1. PtCuBe (Cmcm): r2SCAN meta-GGA mean atomic volume 11.6 Å3/atom
2. TlF-I (P4/nmm): rev-vdW-DF2 mean atomic volume 21.9 Å3/atom; vs measured: volume 21.91 Å³/atom (diffraction)
3. GaBAs2 (I-42d): r2SCAN meta-GGA mean atomic volume 17.7 Å3/atom
4. BaCu2GeSe4 (I222): r2SCAN meta-GGA mean atomic volume 26.1 Å3/atom
5. RbK2OI (P4/mmm): r2SCAN+rVV10 mean atomic volume 30.6 Å3/atom
6. Pt2SeS (P-4m2): r2SCAN meta-GGA mean atomic volume 20.1 Å3/atom
7. LiTaOF4 (P4/n): r2SCAN meta-GGA mean atomic volume 13.3 Å3/atom
8. InSbTe (P3m1): DFT (PBE) mean atomic volume 30.3 Å3/atom
9. CaZr2TaP4 (R-3m): DFT (PBE) mean atomic volume 19.1 Å3/atom
10. RbGeBrF3 (Cm): r2SCAN meta-GGA mean atomic volume 21.8 Å3/atom
11. Cs2SnICl3 (Aem2): r2SCAN+rVV10 mean atomic volume 39.4 Å3/atom
12. Mg3Nb6O11 (P-3m1): r2SCAN meta-GGA mean atomic volume 11.8 Å3/atom; vs measured: volume 11.80 Å³/atom (diffraction)